Compound & Space group & Case & Theory & Mean atomic volume [Å³/atom] & observed \\
\hline
Sc2GeTe4 & R-3m, No. 166 & - & HSE06+D3(BJ) & 28 & - \\
Ca2MgSe3 & P-3m1, No. 164 & - & PET-OMAD-S (machine-learned potential) & 23 & - \\
Ti3Pb & Cmcm, No. 63 & - & MACE-MPA-0 (machine-learned potential) & 19 & - \\
MgGeN2 & I-42d & -3.6% biaxial strain in the (110) plane & PET-OMat-S (machine-learned potential) & 12 & - \\
tungstenite (tungsten disulfide) & P6_3/mmc, No. 194 & -1% equibiaxial strain in (0001) & r2SCAN+D3(BJ) & 18 & unstrained WS2 (P63/mmc): volume 17.68 Å³/atom (diffraction) \\
B3 magnesium oxide & - & - & BLYP & 12 & MgO (Fm-3m): volume 9.35 Å³/atom (300 K, diffraction) \\
Ge2C & Imm2, No. 44 & - & DFT-PBEsol & 15 & - \\
BaIrNiAg & R3m & - & DFT-r2SCAN & 23 & - \\
CsLi2Cl2I & P2_1/m, No. 11 & - & DFT-r2SCAN & 32 & - \\
GaAl2BN4 & I-4, No. 82 & -2% equibiaxial strain in (001) & DFT-PBEsol & 9 & - \\
hexagonal Sc3In & P63/mmc & - & DFT-PBEsol & 22 & volume 23.13 Å³/atom (diffraction) \\
ordered Ga0.25Al0.75N & P-43m, No. 215 & +0.75% equibiaxial strain in (001) & DFT-PBEsol & 11 & - \\
ordered CaSe0.25Te0.75 & Cmmm, No. 65 & - & PET-OMAD-S (machine-learned potential) & 30 & - \\
Al5PBi2Sb2 & R3m, No. 160 & - & MACE-MPA-0 (machine-learned potential) & 29 & - \\
NbCu3 & P4/mmm, No. 123 & - & BEEF-vdW & 14 & - \\
In4GaN4Sb & R3m & - & DFT-HSE06 & 18 & - \\